DFT results

A freestanding sheet of rhombohedral antimony triselenide (2 monolayers) was studied in LDA, where its valence band maximum below the vacuum level equals 5.44 eV. As measured, Sb2Se3 (orthorhombic, Pbnm setting, Pnma) has an ionisation energy of 5.13 eV ((100) face, XPS valence band edge and secondary electron cut-off). Within PBEsol, a neutral Zn-on-P antisite in LiZnPS4 in I-4 (35-atom cell) is found to have a total magnetic moment per cell of 2.999 μ_B and a largest atomic spin magnetic moment of 0.325 μ_B. A Pb_Bi center (site 2 of 2) in NiBi₂TiS₆ in R3 (1 of 8 replaced) was studied in PBE+U (remark: not the ground state; doubtful: the moment doesn't fit the electron count, so bands are partly filled on this k-mesh), where its total magnetic moment per cell equals 7.91 μ_B and its largest atomic spin magnetic moment equals 1.558 μ_B. Se substituting for P (site 1 of 2) in Ga3PSb2 in P3m1 (1 in 6) was studied in vdW-DF-C09 (remark: doubtful: it includes the strain energy of another functional's geometry), where its ΔE_sub equals -0.18 eV. Within MACE-MPA-0+D3(BJ) (machine-learned potential), a freestanding sheet of Sb₄SeTe₅ in P2/m (1-layer) is found to have a cleavage energy Ecl of 0.48 J/m^2. Within MACE-MPA-0 (machine-learned potential), a Hᵢ× center in InGaAl₂Se₆ in R3 (30-atom cell, μi = μi(pure element)) is found to have a ΔEf of 0.21 eV. Within PBE, MoFeAl in I4mm is found to have a DOS near EF (about ±0.2 eV) of 0.733 states/eV per atom and a mean Fermi velocity ⟨vF⟩ of 2.906 10⁵ m/s. A freestanding sheet of GeCrTe₃ in R3̄ (1-layer) was studied in PBEsol (remark: doubtful: it includes the strain energy of another functional's geometry), where its formation energy equals -0.08 eV atom⁻¹. the orthorhombic lead(II) chloride(100) surface (15.1 Å slab) was studied in PBEsol, where its electron affinity χ equals 2.89 eV. Within MACE-MPA-0+D3(BJ) (machine-learned potential), BiSbSTe2 in C2/m is found to have an isotropic shear modulus μ (Hill approximation) of 18.37 GPa, an E_Hill of 46.43 GPa and a Poisson's ratio νH in the Hill approximation of 0.263. W₃Pd₃SiGe₂ in P6̄ was studied in PBEsol, where its formation energy equals -0.06 eV atom⁻¹. Within PBE, the (110) surface of Sc4AlN5 in I4/mmm (8.9 Å film) is found to have a surface energy γ of 1.03 J/m^2. The (110) surface of zinc-blende GaN in F-43m (8.0 Å film) was studied in HSE06@PBE, where its valence band maximum below the vacuum level equals 6.60 eV. In experiments on GaN (P63mc), the ionisation energy is 7.5 eV (p-type; sum of electron affinity and band gap). Within TPSS, the In₄GaP₃Sb₂(112̄0) surface in R3m (6.4 Å slab) (remark: doubtful: it includes the strain energy of another functional's geometry) is found to have a surface energy γ of 0.38 J/m^2. The (11-20) surface of L11 CoPt in R-3m (5.4 Å film) was studied in PET-OMat-S (machine-learned potential), where its surface energy γ equals 2.15 J/m^2. Within optB88-vdW, BaSrBiNbO₆ in I4̄ is found to have an average volume per atom of 15.6 Å3/atom.